Pd8Pt2Rh (001) surface in C2/m, 11.8 Å thick layer | BEEF-vdW (remark: doubtful: it includes the strain energy of another functional's geometry) | surface energy γ 1.75 J m⁻²
Sc9Bi3CN2 in P-3m1 | HSE06 | volume per atom 18.2 A^3/atom
Ag8As (100) surface in I4/mmm, 4.3 Å thick layer | HSE06 | workfunction 3.87 eV
AlCuRhSc in F-43m | LDA | theoretical energy band gap 0.00 eV
Ga5AuTi6 in Immm, Ta replacing Ti (Ta(Ti)) (next to 2 Au, 6 Ga and 4 Ti), 1 of 18 replaced | r²SCAN | substitution energy E_sub 0.57 eV
BaMg2P2 in I4/mmm, Se substituting for P, 1 in 18 | r2SCAN+D3(BJ)-ATM (remark: doubtful) | substitution energy E_sub -0.56 eV
Pt6Y2Si (0001) surface in R-3m, 17.3 Å thick layer | r²SCAN | mean nearest-neighbor separation 2.509 Å | extent of the slab's atomic coordinates along the surface normal 14.97 Å | shortest nearest-neighbor distance 2.384 Å
BiGaNi2Hf2 (100) surface in I-42d, 8.5 Å thick layer | r²SCAN | electron affinity χ 4.00 eV
CaBaAs2 (11-20) surface in P-6m2, 7.1 Å thick layer | HSE06 (remark: doubtful: the cells may differ in a second way, such as a distortion that only some of them made, so their differences needn't come from the stated change) | workfunction 2.87 eV
CrAs2 in Cmc21, (010) surface, 5.7 Å film | rSCAN (remark: doubtful: it includes the strain energy of another functional's geometry) | surface energy γ 0.22 J m⁻²
Co7Cu in Fm-3m, neutral Co vacancy (next to 12 Co), 32-atom cell | r²SCAN | near-Fermi-level density of states (DOS, window half-width ≈ 0.4 eV) 0.848 states/eV per atom | degree of spin polarisation around E_F -71.21 % | largest on-site spin moment 1.983 μ_B
Mg6S5Se (010) surface in C2/m, 5.5 Å thick layer | r²SCAN | electron affinity χ 3.62 eV
GaInScN3 in P3m1, Y replacing Sc (Y(Sc)) (site 2 of 2), 1 of 6 replaced | HISS | theoretical largest gap near E_F 2.734 eV | theoretical highest occupied to lowest unoccupied eigenvalue gap 2.734 eV
Sn2Ge7Si7 in Pm, As replacing Sn (As(Sn)) (next to 3 Ge and 1 Si), 1 of 4 replaced | SevenNet-0 (machine-learned potential) | substitution energy E_sub -0.23 eV
Nb4AsP3 in Pmm2 | optB88-vdW | theoretical highest occupied to lowest unoccupied eigenvalue gap 0.000 eV
SrBe2N2 in I4/mcm, (100) surface, 11.2 Å film | HSE06 | theoretical energy band gap 2.77 eV
SnGaMg14 in P-6m2, neutral native Mg interstitial (Mg(i)), 32 atoms per supercell | PBEsol | near-Fermi-level density of states (DOS, window half-width ≈ 0.4 eV) 0.402 states/eV per atom
CoLaAs2 in P4/nmm | PBEsol | unit-cell parameter a 3.898 Å | unit-cell edge length c 10.21 Å | density ρ 7.443 g/cm3 | mean nearest-neighbor separation 2.624 Å | shortest nearest-neighbor distance 2.327 Å
Y3PtIn5 in P-62m | HSEsol | theoretical energy band gap 0.00 eV
Ni6SnTeSe in I4mm | PBEsol (remark: without LO-TO splitting) | highest Γ-point phonon frequency 285 cm⁻¹
LiO in P-6m2 | HSE12 | theoretical E_g^dir 5.356 eV; vs measured: LiO (P63/mmc): optical gap = 3.0 eV (powder, 295 K, UV/Vis diffuse reflectance)
delta-Ni2Al3 in P-3m1, Bi replacing Ni (Bi(Ni)), 1 of 12 replaced | r²SCAN | substitution energy E_sub 4.62 eV
CoMgLiNaF6 in R3 | CAM-B3LYP | theoretical energy band gap 8.73 eV
AlBAs2 (11-20) surface in R3m, 7.3 Å thick layer | HISS | theoretical energy band gap 1.73 eV